Volume, by material and method

### C4H3FN2O2 (P21/c)
| source | value | notes |
|---|---|---|
| r2SCAN+rVV10 | 9.26 Å³/atom | calculated |
| expt. | 10.05 Å³/atom | 293 K, diffraction |
| expt. | 9.81 Å³/atom | 150 K, diffraction |

### GdPd2In (Fm-3m)
| source | value | notes |
|---|---|---|
| optB88-vdW+U | 19.98 Å³/atom | calculated |
| PET-OMat-S (machine-learned potential) | 20.11 Å³/atom | calculated |
| BEEF-vdW | 20.59 Å³/atom | calculated |
| HSE06 hybrid DFT | 19.8 Å³/atom | calculated |
| DFT (PBE) | 20.1 Å³/atom | calculated |
| r2SCAN meta-GGA | 19.6 Å³/atom | calculated |
| DFT (PBEsol) | 19.05 Å³/atom | calculated |
| expt. | 19.27 Å³/atom | diffraction |

### TmNiO3 (P21/c)
| source | value | notes |
|---|---|---|
| r2SCAN+U | 10.26 Å³/atom | calculated |
| expt. | 10.44 Å³/atom | diffraction |

### X1-Er2SiO5
| source | value | notes |
|---|---|---|
| r2SCAN meta-GGA | 12.14 Å³/atom | calculated |
| expt. | 12.28 Å³/atom | diffraction |

### KGe3TaO9 (P-6c2)
| source | value | notes |
|---|---|---|
| r2SCAN+rVV10 | 15.22 Å³/atom | calculated |
| r2SCAN meta-GGA | 15.44 Å³/atom | calculated |
| expt. | 15.25 Å³/atom | diffraction |

### ErCoO3 perovskite
| source | value | notes |
|---|---|---|
| PBE+U | 10.29 Å³/atom | calculated |
| r2SCAN+rVV10 | 9.94 Å³/atom | calculated |
| r2SCAN meta-GGA | 10 Å³/atom | calculated |
| r2SCAN+U | 10.03 Å³/atom | calculated |
| expt. | 10.20 Å³/atom | diffraction |

### NaBa4B10O18BrF2 (P21/c)
| source | value | notes |
|---|---|---|
| r2SCAN meta-GGA | 12.39 Å³/atom | calculated |
| expt. | 12.35 Å³/atom | 296 K, diffraction |

### KNd(SO4)2 (P21/c)
| source | value | notes |
|---|---|---|
| r2SCAN meta-GGA | 13.71 Å³/atom | calculated |
| expt. | 13.61 Å³/atom | diffraction |

### (ClO2)SbF6 (P2/c)
| source | value | notes |
|---|---|---|
| r2SCAN+rVV10 | 13.92 Å³/atom | calculated |
| expt. | 14.86 Å³/atom | 100 K, diffraction |

### KC4O3SF9 (P-1)
| source | value | notes |
|---|---|---|
| r2SCAN+rVV10 | 12.42 Å³/atom | calculated |
| expt. | 13.14 Å³/atom | 173 K, diffraction |

### C16H14N4NiO6S4 (P-1)
| source | value | notes |
|---|---|---|
| r2SCAN+rVV10 | 10.59 Å³/atom | calculated |
| expt. | 11.37 Å³/atom | 173 K, diffraction |
| expt. | 10.98 Å³/atom | 100 K, diffraction |

### C16H10N4 (P-1)
| source | value | notes |
|---|---|---|
| r2SCAN+rVV10 | 9.23 Å³/atom | calculated |
| expt. | 9.86 Å³/atom | 298 K, diffraction |